[HISS] TaSb₄ in C2/c: density of states within about 0.2 eV of the Fermi level = 0.339 states/eV per atom
[LDA] Hf₂NbIn in Cmmm: density of states within about 0.4 eV of the Fermi level = 1.007 states/eV per atom
[r2SCAN] Pb₂CGe in R3m: lowest optical phonon at the zone centre (negative if imaginary) = 26.51 cm⁻¹
[PBEsol] paramontroseite vanadium dioxide in Pnma, (001)-plane biaxial strain: -1%: volume = 10 Å³ per atom; vs lab value: unstrained VO2 (Pnma): volume 11.21 Å³/atom (diffraction)
[PBEsol on HSE06 bands with spin–orbit coupling] CdI2-type silicon disulfide, uniaxial [11-20] strain of +2.25%: electron mobility at 300 K (mean over directions) = 144.6 cm²/(V s), electron mobility at 300 K (along the stress) = 296.8 cm²/(V s), electron mobility at 300 K (across the stress, on average) = 68.55 cm²/(V s), hole mobility at 300 K (mean over directions) = 33.31 cm²/(V s), hole mobility at 300 K (along the stress) = 27.10 cm²/(V s), hole mobility at 300 K (across the stress, on average) = 36.41 cm²/(V s)
[HSE06] Ca₃PF₃ in P2₁/m: formation energy = -2.9 eV per atom
[HSE06] La₂Ag₅PtAl₄ in Cmmm: volume = 20 Å³ per atom
[PET-OMAD-S (machine-learned potential)] SrSnC in P4/nmm: bulk modulus = 48 GPa
[r2SCAN] tellurium dioxide in Fdd2, (001)-plane biaxial strain: +2%: calculated smallest direct gap = 4.190 eV; vs lab value: unstrained TeO2 (alpha-TeO2 (paratellurite), P41212): smallest direct gap 3.79 eV (powder, diffuse reflectance spectroscopy)
[HSE12s] MgZr₂Al in P4/mmm: density of states within about 0.2 eV of the Fermi level = 0.522 states/eV per atom, mean Fermi velocity = 5.392 10⁵ m/s
[HSEsol] BeCd₃S₂Te₂ in R3m: calculated band gap = 0.9 eV
[B3PW91] Bi2Ge2O7 in C2/m, on the lattice of Bi2Si2O7: calculated smallest direct gap = 3.509 eV
[TM] 3R-niobium disulfide: density of states within about 0.4 eV of the Fermi level = 0.711 states/eV per atom
[PBEsol+SOC] ZnMnP in P4/nmm: density of states within about 0.2 eV of the Fermi level = 0.487 states/eV per atom, largest spin moment on one atom = 1.817 μB, largest orbital moment on one atom, in size = 0.010 μB
[LDA] Mo₄C₃ in R3m (remark: doubtful: it includes the strain energy of another functional's geometry): formation energy = 0.0 eV per atom
[evGW0@PBEsol] thortveitite-type scandium pyrogermanate: calculated smallest direct gap = 6.882 eV